Calculated properties

Task: estimate the PET-OMat-S (machine-learned potential) result for Y<sub>2</sub>SrBaO<sub>5</sub> (P-1) (-0.75% equibiaxial strain in (001)).
Answer: mean atomic volume 16.9 Å³ per atom

Q: What does r²SCAN give for ScCu2Zn (Fm-3m)?
A: The mean atomic volume is 14.5 Å³ per atom.

Task: estimate the HSE06 result for AlMnNb (P6<sub>3</sub>/mmc) (without spin polarization).
Answer: mean atomic volume 14.5 Å³ per atom

Task: estimate the GGA-PBEsol result for W<sub>5</sub>Ti<sub>3</sub> (Im-3m).
Answer: mean atomic volume 15.5 Å³ per atom

Q: What does SevenNet-0 (machine-learned potential) give for monoclinic Y<sub>2</sub>O<sub>3</sub> (C2/m)?
A: The mean atomic volume is 14.1 Å³ per atom.
In experiments on Y2O3 (Ia-3), the volume is 15.07 Å³/atom (298 K, diffraction).

Task: estimate the rev-vdW-DF2 result for W<sub>3</sub>NbS<sub>7</sub>Se (P3m1) (-1.5% equibiaxial strain in (0001)).
Answer: mean atomic volume 18.1 Å³ per atom

Q: What does GGA-PBEsol give for Zn4SeSTe2 (Aem2)?
A: The mean atomic volume is 24.1 Å³ per atom.

Task: estimate the HSE06 result for Zn<sub>3</sub>Ga<sub>2</sub>RuLu<sub>3</sub> (P-62m).
Answer: mean atomic volume 19.2 Å³ per atom

Q: What does r²SCAN give for Y<sub>4</sub>AsP<sub>2</sub>Sb (Imma) (Imma configuration, 62% heteroatomic pairs)?
A: The mean atomic volume is 25.2 Å³ per atom.

Task: estimate the r²SCAN result for Fe<sub>2</sub>Cu<sub>2</sub>Sr<sub>3</sub>O<sub>5</sub>S<sub>2</sub> (I4/mmm) (-1% equibiaxial strain in (001)).
Answer: mean atomic volume 14.3 Å³ per atom

Task: estimate the r²SCAN result for CuBa<sub>2</sub>O<sub>3</sub> (Immm).
Answer: mean atomic volume 17.0 Å³ per atom

Q: What does GFN1-xTB (tight binding) give for Mo<sub>2</sub>WS<sub>2</sub>Se<sub>4</sub> (P3m1) (remark: doubtful: it relaxed to a cell whose proportions differ from the given one's by over 8%)?
A: The mean atomic volume is 19.2 Å³ per atom.